Computed values

Sc3Ga2AlN6 (Cm), at 4 GPa by r2SCAN → average volume per atom 12.0 Å³/atom
L12 NbCo3 by PBEsol → lowest zone-centre optic mode frequency (negative when imaginary) 191.4 cm-1
germanium diselenide (GeSe2) (P4_2/nmc), in the GeS2 lattice by PBE+D3(BJ) → mean nearest-neighbour distance 2.350 Å, mean bond length between the Se site and its 2 nearest neighbours 2.350 Å
Sb2CO5 (Imm2) by LDA → average volume per atom 12.5 Å³/atom
NaCl-type strontium telluride by GW (G0W0@PBE) → computed band gap 3.00 eV [experiment: smallest direct gap = 3.6 eV (optical spectroscopy)]
Ni3Pb2S2 (R-3m), +3% biaxial strain in the (0001) plane by SCAN (remark: doubtful) → strain energy 10.36 meV/atom
Ga4SeS3, two-dimensional (2D) nanosheet, uniaxially strained in-plane by +1.6%, normal to a shortest lattice vector by LDA → strain energy 1.513 meV/atom, in-plane uniaxial stress (+ tensile, − compressive) 1.227 N/m
PbCdS2 (P3m1), on the lattice of PbCdSe2 by r2SCAN → electron effective mass m* 0.36 m₀